cubic Cd1 Mg3 Te4 (P-43m, no. 215) / r2SCAN+rVV10 / mean atomic volume: 33.7 Å3/atom
triclinic Ca1 La7 Y4 (P-1, no. 2) / r2SCAN / mean atomic volume: 37.2 Å3/atom
α-MnTe (P63/mmc) / r2SCAN+rVV10 / mean atomic volume: 24.0 Å3/atom [experiment: volume = 25.20 Å³/atom (diffraction)]
trigonal Cs1 F6 Sc1 Sn1 (P3, no. 143) / r2SCAN / mean atomic volume: 19.9 Å3/atom
orthorhombic Mn1 Ni1 S4 V1 (Imma, no. 74) / r2SCAN / mean atomic volume: 16.8 Å3/atom
orthorhombic In1 O8 Pu1 Sc2 (Cmmm, no. 65) / r2SCAN+U / mean atomic volume: 12.7 Å3/atom
SrRuTaO6 (P312) / r2SCAN / mean atomic volume: 14.1 Å3/atom
monoclinic Ca8 N2 Ni1 (C2/m, no. 12) / r2SCAN / mean atomic volume: 27.3 Å3/atom